{"compound": "ordered Ge₀.₂₅Sn₀.₇₅O₂", "space_group": "Pmmm, no. 47", "method": "PW91", "ΔEf [eV atom⁻¹]": -1.47}
{"compound": "rock-salt RbH", "space_group": "Fm-3m", "method": "DFT (PBE)", "bulk modulus [GPa]": 12, "measured": "bulk modulus = 10 GPa (powder, high-pressure X-ray diffraction)"}
{"compound": "ZrTiNbN₃", "space_group": "Imm2, no. 44", "system": "+0.8% biaxial strain in the (001) plane", "method": "DFT (r2SCAN)", "density of states N(E) averaged over approximately EF ± 0.2 eV [states/eV per atom]": 0.397}
{"compound": "IrCo₂", "space_group": "P3m1, no. 156", "system": "at 6 GPa", "method": "DFT (PBEsol)", "density of states N(E) averaged over approximately EF ± 0.4 eV [states/eV per atom]": 1.141, "largest atomic spin magnetic moment [Bohr magnetons]": 1.733}
{"compound": "Zr₂Sn₂SSe₇", "system": "2D sheet, -1.2% uniaxial strain in its plane, at right angles to a shortest lattice vector", "method": "DFT (PBEsol)", "workfunction [eV]": 5.84}
{"compound": "Pt₂Si₃", "space_group": "P6₃/mmc, no. 194", "system": "-1% uniaxial strain along [1-100]", "method": "DFT (PBE)", "calculated band gap [eV]": 0.00}
{"compound": "rutile TiO2", "space_group": "P42/mnm", "system": "+4.5% uniaxial strain along [110], other dimensions held", "method": "GFN1-xTB (tight binding)", "E_strain [meV per atom]": 13.87, "uniaxial stress (+ tensile, − compressive) [GPa]": 9.992}
{"compound": "monoclinic GaAlO3", "space_group": "C2/m", "system": "-1% biaxial strain in the (001) plane", "method": "DFT (PBEsol)", "hole eff. mass (directional harmonic avg.) [m₀]": 3.362, "E_strain [meV per atom]": 2.526, "average of the two in-plane principal stresses (tension taken as positive) [GPa]": -3.639}
{"compound": "Lu₃Ni₂Ge₃", "space_group": "Cmcm, no. 63", "method": "DFT (PBE)", "net magnetic moment μ [Bohr magnetons per atom]": 0.00}
{"compound": "Pb₇SeTe₆", "space_group": "C2/m, no. 12", "system": "+0.8% biaxial strain in the (001) plane", "method": "GFN1-xTB (tight binding)", "E_strain [meV per atom]": 1.343, "average of the two in-plane principal stresses (tension taken as positive) [GPa]": 0.905}
{"compound": "Nb₂CN", "space_group": "Cmmm, no. 65", "method": "PW91", "calculated band gap [eV]": 0.00}
{"compound": "KLaTi₂O₆", "space_group": "Fm-3m, no. 225", "method": "MACE-MPA-0 (machine-learned potential)", "volume [Å^3/atom]": 12.1}
{"compound": "Ga₄P₂AsSb", "space_group": "Amm2, no. 38", "system": "on the lattice of In4P2AsSb", "method": "DFT (PBE)", "bulk modulus [GPa]": 17}
{"compound": "RuAl2", "space_group": "I4/mmm", "system": "at 15 GPa", "method": "TPSS", "calculated band gap [eV]": 0.00, "measured": "RuAl2 (Fddd) at ambient pressure: band gap = 0.3 eV (polycrystal, 95% dense, Arrhenius fit of resistivity above 500 K)"}
{"compound": "MoFeGa", "space_group": "I4mm, no. 107", "method": "DFT (PBEsol)", "remark": "doubtful", "calculated band gap [eV]": 0.00}
{"compound": "CdTiBi2", "space_group": "R-3m", "method": "DFT (PBE)", "volume [Å^3/atom]": 27.4}
{"compound": "HfTiIr₂Si₄", "space_group": "Pm, no. 6", "method": "DFT (PBEsol)", "ΔEf [eV atom⁻¹]": -0.55}
{"compound": "CaLa₂TiO₆", "space_group": "P2₁/c, no. 14", "system": "-0.75% uniaxial strain along [010]", "method": "DFT (PBEsol)", "a-axis length [Å]": 5.655, "b-axis lattice constant [Å]": 5.809, "c [Å]": 9.851, "crystal density [g/cm³]": 5.760, "average nearest-neighbor distance [Å]": 2.077, "minimum first-shell coordination distance d_min of La [Å]": 2.359}
{"compound": "LiNi₂InF₈", "space_group": "I422, no. 97", "method": "DFT (PBE)", "net magnetic moment μ [Bohr magnetons per atom]": 0.33}
{"compound": "WTe₂", "system": "2D sheet, -1.5% biaxial strain in its plane", "method": "DFT-LDA", "hole eff. mass (directional harmonic avg.) [m₀]": 0.444}
{"compound": "In3Ga2AlN6", "space_group": "Cm", "system": "+0.5% uniaxial strain along [001]", "method": "GFN1-xTB (tight binding)", "volume [Å^3/atom]": 14.9}
{"compound": "FeCoPt", "space_group": "I4mm, no. 107", "method": "DFT (PBE)", "crystal density [g/cm³]": 13.19, "average nearest-neighbor distance [Å]": 2.524, "a-axis length [Å]": 2.736, "average of the 12 shortest interatomic distances from the Pt site [Å]": 2.698}
{"compound": "Ge₂As₂Te₅", "space_group": "P-3m1, no. 164", "method": "HSE06@PBE", "calculated band gap [eV]": 0.53}
{"compound": "ordered Ta₀.₅Nb₀.₅P", "space_group": "Pmm2, no. 25", "system": "+1.8% shear strain between [001] and [010]", "method": "DFT (PBEsol)", "remark": "doubtful", "Fermi-surface average of vF [10⁵ m/s]": 3.421}
{"compound": "high quartz (SiO₂)", "method": "RPBE", "remark": "doubtful: it includes the strain energy of another functional's geometry", "relative energy (rutile phase = 0) [meV per atom]": -211.5}
{"compound": "ordered Hf₀.₃₇₅Ti₀.₆₂₅N", "space_group": "P2/m, no. 10", "system": "+2% biaxial strain in the (001) plane", "method": "DFT (r2SCAN)", "volume [Å^3/atom]": 10.6}
{"compound": "Ba₃Ru₂SnO₉", "space_group": "Cmmm, no. 65", "method": "DFT (PBEsol)", "net magnetic moment μ [Bohr magnetons per atom]": 0.27}
{"compound": "Si₇C", "space_group": "P-43m, no. 215", "system": "-4.5% biaxial strain in the (001) plane, other dimensions held", "method": "DFT-LDA", "density of states N(E) averaged over approximately EF ± 0.2 eV [states/eV per atom]": 0.113, "E_strain [meV per atom]": 62.33, "average of the two in-plane principal stresses (tension taken as positive) [GPa]": -14.21}
{"compound": "cubic perovskite SrVO₃", "system": "at 12 GPa", "method": "DFT (PBE)", "remark": "doubtful", "net magnetic moment μ [Bohr magnetons per atom]": 0.07}
{"compound": "AlB2-type YB2", "space_group": "P6/mmm", "method": "LDA+SOC", "density of states N(E) averaged over approximately EF ± 0.2 eV [states/eV per atom]": 0.334, "Fermi-surface average of vF [10⁵ m/s]": 5.933}
{"compound": "Pb3Si5", "space_group": "Pmm2", "system": "+1% uniaxial strain along [100]", "method": "DFT (PBE)", "density of states N(E) averaged over approximately EF ± 0.2 eV [states/eV per atom]": 0.221}
{"compound": "HfZrTi2Si2Ge2", "space_group": "Pm", "method": "DFT (r2SCAN)", "minimum first-shell coordination distance d_min of Ti [Å]": 2.573, "longest center-to-vertex distance in the Ti coordination polyhedron [Å]": 2.908}